| crystal | symmetry | system | theory | result | measured |
|---|---|---|---|---|---|
| chalcopyrite zinc silicon arsenide | I-42d | external pressure of 3 GPa | evGW0@PBEsol | calculated smallest direct gap 1.384 eV | ZnSiAs2 (I-42d) at ambient pressure: smallest direct gap = 2.12 eV (300 K, reflectance spectra) |
| Sr2SiSe5 | Cm | - | LDA | calculated smallest direct gap 0.630 eV | - |
| Sc2YAlO6 | R-3 | - | LC-ωPBE | calculated smallest direct gap 11.87 eV | - |
| Cd4SSe2Te | Pmm2 | - | HISS | calculated smallest direct gap 1.717 eV; hole mass (harmonic mean over directions) 0.323 m_e | - |
| Li3PS4 | I-42m | - | HISS | calculated smallest direct gap 4.568 eV | - |
| cubic inverse perovskite Ca3GeO | - | external pressure of 4 GPa | r2SCAN | calculated smallest direct gap 0.155 eV | Ca3GeO (Imma) at ambient pressure: band gap = 0.8 eV (powder, diffuse reflectance) |
| TeSe2 | P41212 | - | HSE06 | calculated smallest direct gap 1.481 eV | - |
| antimony(V) oxide (Sb2O5) | Fdd2 | +2% isotropic strain within the (001) plane | HSE06 | calculated smallest direct gap 2.550 eV | - |
| BaMgAsF | P4/nmm | - | HSE06 | calculated smallest direct gap 2.227 eV | - |
| MgCd2Hg2Te5 | R3m | +1% isotropic strain within the (0001) plane | r2SCAN | calculated smallest direct gap 0.401 eV | - |
| BeHgCdO3 | Imm2 | - | HSE06 | calculated smallest direct gap 0.839 eV; hole mass (harmonic mean over directions) 0.500 m_e | - |
| NaLiCdO2 | C2/m | - | vdW-DF-C09 | calculated smallest direct gap 1.124 eV | - |
| LuSb2O4Cl | P4/mmm | +1.6% isotropic strain within the (100) plane | LC-ωPBE | calculated smallest direct gap 7.064 eV | - |
| SnSi11 | Pmm2 | on the lattice of GeSi11 | HSE06 | calculated smallest direct gap 0.769 eV | - |
| CuZnHgBS4 | I-4 | - | r2SCAN0 | calculated smallest direct gap 2.821 eV | - |
| LaTaO4 | Cmc21 | - | r2SCAN+D3(BJ)-ATM | calculated smallest direct gap 3.971 eV | - |